DFT results

r2SCAN predicts that a neutral lithium interstitial defect (Liᵢ) in ordered In₀.₂₅Al₀.₇₅As (space group #24) (simulation box of 32 atoms) has a theoretical maximum bandgap in the neighbourhood of the Fermi energy of 1.732 eV and a theoretical gap between the highest occupied and lowest unoccupied levels of 0.000 eV.

SCAN0 gives iron on the germanium site (Fe_{Ge}) (3-fold site) in ZrGe₂N₄ (space group #160) (substituted fraction x = 1/8) a theoretical maximum bandgap in the neighbourhood of the Fermi energy of 1.870 eV, a theoretical gap between the highest occupied and lowest unoccupied levels of 0.000 eV, a total spin moment m_s of the cell of 4 μB and a max. atomic spin moment m_s of 3.835 μB.

BEEF-vdW gives carbon on the oxygen site (C_{O}) (site 2 of 3) in monoclinic indium digermanate (C doping level: 7.14%) a theoretical maximum bandgap in the neighbourhood of the Fermi energy of 0.615 eV and a theoretical gap between the highest occupied and lowest unoccupied levels of 0.615 eV. As measured, undoped In2Ge2O7 (C2/m) has a band gap of 4.43 eV.

HSE06 predicts that LaBiAl2O6 (space group Imm2) has a theoretical maximum bandgap in the neighbourhood of the Fermi energy of 4.781 eV and a theoretical gap between the highest occupied and lowest unoccupied levels of 4.781 eV.

PBEsol gives a neutral Zn vacancy in HgZn2Te3 (space group Cm) (30-atom cell) a theoretical maximum bandgap in the neighbourhood of the Fermi energy of 0.581 eV and a theoretical gap between the highest occupied and lowest unoccupied levels of 0.000 eV.

HSE06 predicts that zinc on the vanadium site (Zn_{V}) in zircon-type lutetium vanadate (space group #141) (substituted fraction x = 1/6) has a theoretical maximum bandgap in the neighbourhood of the Fermi energy of 2.195 eV, a theoretical gap between the highest occupied and lowest unoccupied levels of 0.000 eV, a total spin moment m_s of the cell of 3 μB and a max. atomic spin moment m_s of 0.615 μB. Experimentally, undoped LuVO4 (I41/amd) has a band gap of 3.87 eV (luminescence excitation spectra).

r²SCAN0 predicts that bismuth on the selenium site (Bi_{Se}) (4-fold site) in CaY₂Se₄ (space group #10) (substituted fraction x = 1/16) has a theoretical maximum bandgap in the neighbourhood of the Fermi energy of 1.592 eV, a theoretical gap between the highest occupied and lowest unoccupied levels of 1.592 eV, a total spin moment m_s of the cell of 1 μB and a max. atomic spin moment m_s of 0.434 μB.

r2SCAN gives the neutral oxygen self-interstitial (Oᵢ) in A-type promethia (simulation box of 30 atoms) (remark: 4f levels left out) a theoretical maximum bandgap in the neighbourhood of the Fermi energy of 3.918 eV and a theoretical gap between the highest occupied and lowest unoccupied levels of 3.918 eV.

PBEsol gives nitrogen on the oxygen site (N_{O}) (1-fold site) in SrCaS₂O₈ (space group #164) (substituted fraction x = 1/24) a theoretical maximum bandgap in the neighbourhood of the Fermi energy of 4.336 eV and a theoretical gap between the highest occupied and lowest unoccupied levels of 0.000 eV.

rMS-RPBEl predicts that the neutral phosphorus self-interstitial (Pᵢ) in ordered AlP₀.₈Sb₀.₂ (space group #82) (simulation box of 40 atoms) has a theoretical maximum bandgap in the neighbourhood of the Fermi energy of 0.386 eV and a theoretical gap between the highest occupied and lowest unoccupied levels of 0.386 eV.

r²SCAN+rVV10 gives Sb4S3Se3 (space group P21/m) a theoretical maximum bandgap in the neighbourhood of the Fermi energy of 1.068 eV and a theoretical gap between the highest occupied and lowest unoccupied levels of 1.068 eV. When Sb4S3Se3 (alloy, Pnma) is measured, the band gap is 1.33 eV (nanostructure, optical absorption).

DD-RSH-CAM predicts that antimony on the phosphorus site (Sb_{P}) in Y₂VPO₈ (space group #119) (substituted fraction x = 1/4) has a theoretical maximum bandgap in the neighbourhood of the Fermi energy of 6.810 eV and a theoretical gap between the highest occupied and lowest unoccupied levels of 6.810 eV.

HSE06 predicts that Sn2As2Se5 (space group P-3m1) has a theoretical maximum bandgap in the neighbourhood of the Fermi energy of 0.330 eV and a theoretical gap between the highest occupied and lowest unoccupied levels of 0.330 eV.

HSE06 gives a neutral vacant astatine site (Va_{At}) in silver astatide (AgAt) (space group #216) (simulation box of 32 atoms) a theoretical maximum bandgap in the neighbourhood of the Fermi energy of 0.566 eV and a theoretical gap between the highest occupied and lowest unoccupied levels of 0.000 eV.

HSE06 gives fluorine on the chlorine site (F_{Cl}) (14-fold site) in YH₆Cu₃O₆Cl₃ (space group #164) (substituted fraction x = 1/6) (remark: not the ground state; doubtful) a theoretical maximum bandgap in the neighbourhood of the Fermi energy of 3.718 eV.

TPSSh predicts that Se substituting for O (6-fold site) in BaLa2PdO5 (space group P4/mbm) (1 in 20) has a theoretical maximum bandgap in the neighbourhood of the Fermi energy of 3.120 eV and a theoretical gap between the highest occupied and lowest unoccupied levels of 3.120 eV.

r²SCAN+D3(BJ)-ATM gives NbSeBr₃ (space group #13) a theoretical maximum bandgap in the neighbourhood of the Fermi energy of 0.985 eV and a theoretical gap between the highest occupied and lowest unoccupied levels of 0.985 eV.

OFR2 predicts that antimony on the arsenic site (Sb_{As}) (site 1 of 3) in Al₇P₄As₃ (space group #8) (substituted fraction x = 1/6) has a theoretical maximum bandgap in the neighbourhood of the Fermi energy of 1.341 eV and a theoretical gap between the highest occupied and lowest unoccupied levels of 1.341 eV.

PBEsol+SOC predicts that cadmium on the indium site (Cd_{In}) (site 1 of 2) in indium orthovanadate-I (substituted fraction x = 1/4) has a theoretical maximum bandgap in the neighbourhood of the Fermi energy of 2.260 eV and a theoretical gap between the highest occupied and lowest unoccupied levels of 0.583 eV.

WC gives molybdenum on the vanadium site (Mo_{V}) in ScAgV₂O₇ (space group #5) (substituted fraction x = 1/6) a theoretical maximum bandgap in the neighbourhood of the Fermi energy of 1.829 eV and a theoretical gap between the highest occupied and lowest unoccupied levels of 0.118 eV.

MS0 gives magnesium on the tantalum site (Mg_{Ta}) (site 2 of 2) in SrTa₄O₁₁ (space group #182) (substituted fraction x = 1/8) a theoretical maximum bandgap in the neighbourhood of the Fermi energy of 2.582 eV and a theoretical gap between the highest occupied and lowest unoccupied levels of 0.000 eV.

vdW-DF2 gives arsenic on the tellurium site (As_{Te}) (next to 4 Ge and 2 Sn) in Sn₃Ge₃Se₄Te₂ (space group #8) (As doping level: 12.5%) a theoretical maximum bandgap in the neighbourhood of the Fermi energy of 0.312 eV and a theoretical gap between the highest occupied and lowest unoccupied levels of 0.000 eV.

HSE06 predicts that arsenic on the bismuth site (As_{Bi}) in Li₂Ba₂SbBi (space group #187) (substituted fraction x = 1/4) has a theoretical maximum bandgap in the neighbourhood of the Fermi energy of 1.212 eV and a theoretical gap between the highest occupied and lowest unoccupied levels of 1.212 eV.

r2SCAN gives a neutral vacant oxygen site (Va_{O}) (next to 2 Zr) in Ba₂ZrSnO₆ (space group #123) (simulation box of 30 atoms) a theoretical maximum bandgap in the neighbourhood of the Fermi energy of 3.058 eV and a theoretical gap between the highest occupied and lowest unoccupied levels of 0.590 eV. Measurements on undoped BaZr0.5Sn0.5O3 (alloy, Pm-3m) find a band gap of 4.2 eV (UV-vis diffuse reflectance at room temperature).